Simulation summary

Compound; Space group; Method; Remark; E_f [eV per atom]; measured
ordered SnS0.75Se1.25; Cm, monoclinic; PBE+D3(BJ); -; -0.43; -
Ge11C3; Cm; DFT-PBEsol; -; 0.39; -
ordered Ta0.5Nb0.5P; Pmm2, orthorhombic; DFT-PBEsol; -; -1.05; -
LaCuAsCl; R3m; revPBE; -; -0.86; -
ordered Cs0.5Rb0.5PbI3; P4/mmm, tetragonal; PET-MAD-S 1.6 (machine-learned potential); -; -1.28; -
ordered Cs0.5Rb0.5SnI3; P4/mmm, tetragonal; DFT-PBE; -; -1.03; -
FeCu2H6; Fm-3m, cubic; MACE-MPA-0 (machine-learned potential); -; 0.24; -
AgSe; Fm-3m, cubic; SCAN; doubtful: it includes the strain energy of another functional's geometry; -0.01; -
Sn2Ge3Si3; Cm; DFT-PBEsol; -; 0.07; -
NiPt; P-6m2; DFT-PBEsol; -; -0.01; NiPt (P4/mmm): formation enthalpy = -19 kJ/mol (298 K, calorimetry)
Mo2Mn4Fe11C5; C2/m; DFT-PBE; -; 0.03; -
Ba2TiPbO6; Amm2; LAK; doubtful: it includes the strain energy of another functional's geometry; -2.70; -
NbSnO4; Cmmm; SevenNet-0 (machine-learned potential); -; -2.04; -
Zn2As2O7; C2/m, monoclinic; MACE-MPA-0 (machine-learned potential); -; -1.44; -
Li2Ge5; P4/mbm, tetragonal; MS2; doubtful: it includes the strain energy of another functional's geometry; -0.08; -
TaHf2C3; I4/mmm, tetragonal; PET-MAD-S 1.6 (machine-learned potential); -; -1.01; -
InLiC12; P6/mmm, hexagonal; DFT-PBE; -; -0.04; -
Al3BiLa2O9; Cmmm, orthorhombic; DFT-PBEsol; doubtful: it includes the strain energy of another functional's geometry; -2.94; -
ordered BeIr2Ga0.5Al0.5; R-3m, rhombohedral; LAK; doubtful: it includes the strain energy of another functional's geometry; -0.69; -
W3GeSi5; Cm, monoclinic; DFT-PBEsol; doubtful: it includes the strain energy of another functional's geometry; -0.33; -
ordered Ga0.5Al0.5As0.5Sb0.5; R3m, rhombohedral; DFT-PBE; -; -0.27; -
Bi2ZnSiO6; R3, rhombohedral; DFT-r2SCAN; doubtful: it includes the strain energy of another functional's geometry; -1.83; -
Al2ScBN4; P3m1, trigonal; DFT-PBE; doubtful: it includes the strain energy of another functional's geometry; -1.22; -
TaZrCaKO6; F-43m, cubic; RPBE; doubtful: it includes the strain energy of another functional's geometry; -2.73; -
Al2Os; Immm, orthorhombic; PET-OMat-S (machine-learned potential); -; -0.25; -
Cu3CdS4; Amm2, orthorhombic; PW91; -; -0.16; -
tetragonal TiH2; -; SevenNet-0 (machine-learned potential); doubtful: it relaxed to a cell whose proportions differ from the given one's by over 8%; -0.53; formation enthalpy = -144.3 kJ/mol (298.15 K)
Ga3P2As; Cc; MACE-MPA-0+D3(BJ) (machine-learned potential); -; -0.39; -
NaO3Cl; P21/m; DFT-PBE; doubtful: it includes the strain energy of another functional's geometry; -0.64; NaO3Cl (P213): formation enthalpy = -365.8 kJ/mol, or -0.7583 eV/atom (298 K)
Ti2CuAl; P4/mmm; PET-OMAD-S (machine-learned potential); -; -0.24; -
MnFe2Pt2Pd7; Pmm2; PET-OMat-S (machine-learned potential); -; -0.18; -
CuAlCr4S8; F-43m; DFT-PBE; -; -0.78; -